Computed values

Task: estimate the PBE result for the Li4BaN2(110) surface in I4_1/amd (4.1 Å thick layer).
Answer: E_vac − E_VBM 2.2 eV

Q: What does HSE06@PBE give for a two-dimensional (2D) nanosheet of antimony trisulfide (Sb2S3) in Pnma (2L) (remark: doubtful: the step to a band edge, which was taken from another method's bands, may not hold here)?
A: The E_vac − E_VBM is 5.7 eV.

Task: estimate the PBE+D3(BJ) result for the (100) surface of lanthanum lutetium oxide (LaLuO3) in Pnma (6.0 Å thick layer).
Answer: theoretical min. direct gap 2.907 eV
In experiments on LaLuO3 (Pnma), the optical gap is 5.6 eV (at an unstated temperature, on a single crystal).

Task: estimate the PBE result for Pt2Pd2AlZn3 in Fmm2 (remark: doubtful: it includes the strain energy of another functional's geometry).
Answer: ΔE_f -0.6 eV/atom

Task: estimate the PBEsol result for TiMoAl4 in C2/m.
Answer: lowest optical phonon frequency at Γ (imaginary shown as negative) 127.9 cm⁻¹

Task: estimate the PBEsol result for a neutral native B interstitial in molybdenum tetraboride (MoB4) in Immm (calculated in a cell of 25 atoms).
Answer: mean density of states in a window of roughly ±0.4 eV centred on E_F 0.155 states/eV per atom

Q: What does r2SCAN give for a neutral Ni vacancy in NiCu2 in Immm (27-atom cell) (remark: doubtful)?
A: The mean density of states in a window of roughly ±0.4 eV centred on E_F is 0.719 states/eV per atom.

Task: estimate the rVV10 result for Te replacing Br in strontium hydride bromide (SrHBr) in P4/nmm (1 of 16 replaced).
Answer: net spin magnetic moment per cell 0.999 μ_B and largest single-site spin moment (m_max) 0.318 μ_B

Q: What does optB88-vdW give for a neutral native B interstitial in BaB2S4 in Cc (calculated in a cell of 28 atoms)?
A: The theoretical width of the largest electronic gap close to E_F is 0.947 eV and the theoretical energy gap between occupied and unoccupied states is 0.594 eV.

Task: estimate the LDA result for N replacing O in cupric oxide (CuO) in P4_2/mmc (dopant: N, 12.5%).
Answer: mean density of states in a window of roughly ±0.4 eV centred on E_F 0.504 states/eV per atom

Q: What does r2SCAN give for the (110) surface of beta-SbO2 in C2/c (10.1 Å film)?
A: The mean nearest-neighbour (NN) spacing is 1.972 angstrom, the film thickness measured between the outermost atomic centers is 11.29 angstrom and the shortest nearest-neighbor distance is 1.830 angstrom.

Task: estimate the r²SCAN+D3(BJ)-ATM result for Hf substituting for Zr in rutile-type ZrO2 in P42/mnm (1 in 8).
Answer: substitutional energy -0.2 eV

Q: What does PBE give for the tetragonal platinum(II) sulfide(101) surface (18.3 Å thick layer)?
A: The electron affinity χ is 5.1 eV.

Q: What does PBEsol give for neutral antisite Al on the As sublattice (site 6 of 6) in In2Ga3AlAs6 in P1 (calculated in a cell of 24 atoms)?
A: The net spin magnetic moment per cell is 0.081 μ_B and the largest single-site spin moment (m_max) is 0.008 μ_B.

Task: estimate the PBEsol result for NbMo in Cmmm.
Answer: volume per atom 16 A^3/atom

Q: What does PBE give for the Cd2HgS2Se(11-20) surface in P3m1 (6.4 Å thick layer)?
A: The surface energy is 0.3 J m-2.